First-principles data

| Formula | Symmetry | Case | Functional | Remark | Result | experiment |
|---|---|---|---|---|---|---|
| trigonal Co2ZrSi6 | P-3m1, no. 164 | (11-20) in-plane biaxial strain of +2%, no out-of-plane cell relaxation | PBEsol | - | average DOS within approximately ±0.2 eV of the Fermi level 0.315 states/eV per atom; E_strain 13.28 meV atom⁻¹; mean in-plane stress σ_∥ (positive = tensile) 6.903 GPa | - |
| tetragonal HfTiC2 | P4/mmm, no. 123 | - | PBE | - | average DOS within approximately ±0.2 eV of the Fermi level 0.146 states/eV per atom; modulus of rigidity (Hill average) 177.1 GPa; Young's modulus (Voigt–Reuss–Hill average) 426.1 GPa; elastic stiffness c11 469.5 GPa; elastic stiffness c12 140.3 GPa; elastic stiffness c13 106.0 GPa | - |
| cubic SrTiO3 | - | - | revTPSS | - | theoretical energy gap 1.92 eV | band gap = 3.2 eV (cubic perovskite) |
| Ta5Nb3C8 | R3m | -0.75% uniaxial strain along [0001] | PBE | - | cell volume per atom 11.2 Å^3/atom | - |
| CsAuBr2Cl | Cm | - | PBEsol | - | shortest center-to-vertex distance in the Cs coordination polyhedron 3.775 Å; longest Cs bond length in the first coordination shell 3.880 Å | - |
| rhombohedral K2ClBr | R-3m, no. 166 | under biaxial strain of +1.5% in the (0001) plane | PBEsol | without LO-TO splitting | maximum zone-center phonon frequency (no LO-TO splitting) 145 cm⁻¹ | - |
| hexagonal SnC | P63/mmc, no. 194 | - | LDA | - | E_form 1.33 eV/atom | - |
| monoclinic Hf2SiN4 | Pm, no. 6 | - | B3LYP | - | theoretical energy gap 3.75 eV | - |
| orthorhombic Pb2AsTaO6 | Pmm2, no. 25 | - | rev-vdW-DF2 | - | E_form -1.85 eV/atom | - |
| tetragonal MgFe2O4 | I41/amd, no. 141 | under biaxial strain of +2.4% in the (100) plane | PBEsol | - | lattice parameter c 8.814 Å; mass density 4.377 g/cm3; mean NN distance 1.991 Å; shortest center-to-vertex distance in the Fe coordination polyhedron 1.989 Å; longest Fe bond length in the first coordination shell 2.094 Å; strain along the (100) plane normal -2.134 % | unstrained MgFe2O4 (spinel, Fd-3m): density = 4.52 g/cm³ (given as specific gravity) |
| B4N3P | Pmm2 | - | LDA | without LO-TO splitting | maximum zone-center phonon frequency (no LO-TO splitting) 1561 cm⁻¹ | - |
| ZrMo3Fe3Ge6 | Cmm2 | +3.6% shear strain between [010] and [100] | PBE | not the ground state | average DOS within approximately ±0.4 eV of the Fermi level 0.636 states/eV per atom; spin polarisation in the vicinity of the Fermi level -21.66 %; max. atomic spin moment m_s 2.230 μB; E_strain 5.866 meV atom⁻¹; shearing stress 3.334 GPa | - |
| Nb4TaN5 | P-6m2 | -1% uniaxial strain along [0001] | PBEsol | - | cell volume per atom 10.6 Å^3/atom | - |
| tetragonal YTaO4 | P-4m2, no. 115 | - | MACE-MPA-0 (machine-learned potential) | without LO-TO splitting | maximum zone-center phonon frequency (no LO-TO splitting) 655 cm⁻¹ | YTaO4 (C2/c): highest zone-centre phonon = 825 cm⁻¹ (powder, Raman at room temperature) |
| hcp Sr | P63/mmc, no. 194 | - | CHGNet 0.3.0 (machine-learned potential) | - | lowest zone-centre optic mode frequency (negative when imaginary) 43.64 cm⁻¹ | - |
| trigonal Cu2InGaO4 | P-3m1, no. 164 | - | PBEsol | doubtful | elastic stiffness c44 22.91 GPa; Poisson's ratio (Voigt–Reuss–Hill average) 0.370; isotropic aggregate V_P 5.801 km s⁻¹; aggregate shear-wave velocity V_S 2.636 km s⁻¹; Debye temperature (elastic) 384.3 K; directionally averaged hole effective mass (harmonic mean) 2.886 m₀ | - |
| rhombohedral CoNiSi4 | R-3m, no. 166 | -1.5% uniaxial strain parallel to [0001] | PBEsol | - | lattice parameter a 3.784 Å; lattice parameter c 18.20 Å; mass density 5.075 g/cm3; mean NN distance 2.279 Å; shortest center-to-vertex distance in the Ni coordination polyhedron 2.320 Å; longest Ni bond length in the first coordination shell 2.325 Å | - |
| PbHgSeTe | Pmm2 | - | PET-OMat-S (machine-learned potential) | - | E_form -0.22 eV/atom | - |
| orthorhombic Fe2CoNi | Pmm2, no. 25 | - | LDA | - | average DOS within approximately ±0.2 eV of the Fermi level 1.103 states/eV per atom; ⟨v_F⟩ 2.219 10⁵ m/s; spin polarisation in the vicinity of the Fermi level -54.10 %; max. atomic spin moment m_s 2.492 μB | - |
| AuSbV2O7 | C2 | +3% biaxial strain in the (001) plane, other dimensions held | LDA+U | doubtful | m_e* 2.12 m₀ | - |
| rhombohedral CoAgCu2 | R-3m, no. 166 | - | rSCAN | - | total magnetic moment per atom 0.46 Bohr magnetons per atom | - |
| MnPS3 | C2/m | +1.5% biaxial strain in the (001) plane | LDA | - | total magnetic moment per atom 0.00 Bohr magnetons per atom | - |
| GeSe | - | two-dimensional (2D) nanosheet | HSE06 | - | theoretical smallest direct gap 1.287 eV | - |
| hexagonal Zr4CdAlC2 | P-6m2, no. 187 | - | PET-OMAD-S (machine-learned potential) | - | elastic stiffness c44 44.47 GPa | - |
| monoclinic Al3B4N7 | Cm, no. 8 | external pressure of 8 GPa | rVV10 | doubtful: the cell isn't fully relaxed | directionally averaged hole effective mass (harmonic mean) 1.141 m₀ | - |
| Si | - | - | PBEsol0 | - | theoretical energy gap 1.95 eV | band gap = 1.1 eV (bulk) |
| trigonal Ni2Au2In3Sn3 | P3m1, no. 156 | under biaxial strain of +0.8% in the (10-10) plane | SevenNet-l3i5 (machine-learned potential) | - | E_strain 0.644 meV atom⁻¹; mean in-plane stress σ_∥ (positive = tensile) 0.592 GPa | - |
| orthorhombic In3GaTe3Se | Immm, no. 71 | - | r²SCAN | - | theoretical energy gap 0.00 eV | - |
| trigonal Hf3ZrS4Se4 | P3m1, no. 156 | (0001) in-plane biaxial strain of +2.4%, no out-of-plane cell relaxation | PBE+D3(BJ) | - | mean NN distance 2.599 Å; shortest center-to-vertex distance in the Hf coordination polyhedron 2.551 Å; longest Hf bond length in the first coordination shell 2.692 Å | - |
| monoclinic Y2AlVO7 | Cm, no. 8 | - | PBE | doubtful | m_e* 3.70 m₀ | - |
| hexagonal CaZn5 | P6/mmm, no. 191 | - | PBE | doubtful: the k-mesh, or the interpolation on it, may be too coarse | average DOS within approximately ±0.2 eV of the Fermi level 0.369 states/eV per atom | - |
| w-BN | P63mc | +1% uniaxial strain along [0001] | r²SCAN | - | ε(0) 6.9 | unstrained BN (phase not stated): static permittivity = 4 (ceramic, at 1 MHz) |